DFT results

CsCaI2Br [Pmmm] | HSE06@PBE | calculated minimum direct band gap: 4.774 eV
YScAl2O6 [Imm2] | GGA-PBEsol | calculated minimum direct band gap: 3.832 eV
MgCu3S4 [#99], at p = 12 GPa | GGA-PBE | relative volume change: -19.71 %
ordered Hg0.5Zn0.5S0.5Te0.5 [#160], at p = 2 GPa | Stillinger-Weber (force field) | volume per atom: 25.9 Å3/atom
HP3-SiS2 | rev-vdW-DF2 | calculated minimum direct band gap: 3.002 eV
PtFe [#221] | LDA (remark: not the ground state) | net spin moment: 1.65 μ_B/atom; vs expt.: PtFe (P4/mmm): saturation moment per atom 1.7 μB (magnetization)
PdAs2 [#139], (001) plane strained biaxially by +2.4% | PBE+D3(BJ) | volume per atom: 17.3 Å3/atom; vs expt.: unstrained PdAs2 (Pa-3): volume 17.87 Å³/atom (diffraction)
ZrTaW2N4 [P2/m], at 2.5 GPa | SevenNet-l3i5 (machine-learned potential) (remark: doubtful: it relaxed to a cell whose proportions differ from the given one's by over 8%) | volume per atom: 10.8 Å3/atom